Calculated properties

monoclinic AgO ((001) biaxial strain, ε_∥ = +1.6%, ε_⊥ = 0) was studied in GGA-PBE, where its wavenumber of the lowest-lying optical phonon at the Brillouin zone centre (negative if imaginary) equals 50.85 cm^-1. B2 CoAl (Pm-3m) was studied in DFT-LDA, where its C44 equals 157.3 GPa, its Poisson's ratio (Hill) equals 0.252, its longitudinal sound velocity v_l (polycrystalline) equals 7.565 km s⁻¹, its shear sound speed (polycrystalline) equals 4.359 km s⁻¹ and its θ_D from elastic constants equals 648.7 K. In the lab, it shows a Debye temperature of 630 K (calorimetric, adiabatic low-temperature calorimetry). Within GGA-PBEsol, beta-Si3N4 ([0001] axis strained uniaxially by -1%) is found to have a static dielectric constant of 8. Measurements on unstrained Si3N4 (β, P63/m) find a static permittivity of 7.9 (ceramic, 298 K). NbAl (P-6m2) was studied in LDA (VWN), where its DOS within ~0.2 eV of E_F equals 0.699 states/eV per atom and its mean magnitude of the group velocity on the Fermi surface equals 4.718 10⁵ m/s. A two-dimensional crystal of Ge1 S1 Se1 (in-plane ε_xx = ε_yy = -1.5%) was studied in PW91 (remark: doubtful), where its E_strained − E_unstrained equals 5.562 meV atom⁻¹. Cs1 In1 O1 S1 (Pmm2) was studied in PW91, where its calculated minimum direct energy gap equals 0.477 eV. Within rSCAN, face-centered cubic Rh is found to have a DOS within ~0.2 eV of E_F of 1.259 states/eV per atom, a mean magnitude of the group velocity on the Fermi surface of 6.324 10⁵ m/s, a G_H of 161.4 GPa, an isotropic Young's modulus in the Voigt–Reuss–Hill (VRH) scheme of 406.9 GPa, a C11 of 444.9 GPa and a C12 of 202.2 GPa. In experiments on it, the shear modulus is 150 GPa (fcc), the Young's modulus is 386 GPa (293 K, 99% purity), the C11 is 412.6 GPa (single crystal, 300 K) and the C12 is 194 GPa (fcc, 300 K). Nb1 O5 Ta1 (Pm) (6 GPa) was studied in r²SCAN, where its largest Ta–ligand distance in the first coordination shell equals 2.157 Å and its (V − V_0)/V_0 equals -2.670 %. Within SCAN, Ni1 Zr2 (I4/mcm) is found to have a DOS within ~0.2 eV of E_F of 0.932 states/eV per atom. Within DFT-LDA, Bi (P4/nmm) (remark: doubtful: it includes the strain energy of another functional's geometry) is found to have a total energy with respect to the R-3m structure of 23.19 meV atom⁻¹. Hf1 O8 Ti3 (Cmmm) ((010) biaxial strain, ε_∥ = +4.5%, ε_⊥ = 0) was studied in GGA-PBE (remark: doubtful), where its electron effective mass equals 1.21 m_e. Within GGA-PBEsol, As1 Cd1 Cl1 Mg1 (P3m1) is found to have a density ρ of 3.714 g/cc, a mean nearest-neighbour (NN) spacing of 2.542 Å, a cell parameter a of 4.418 Å, a cell parameter along the c axis of 6.537 Å and an average distance from the Cd site to its first coordination shell of 2.496 Å.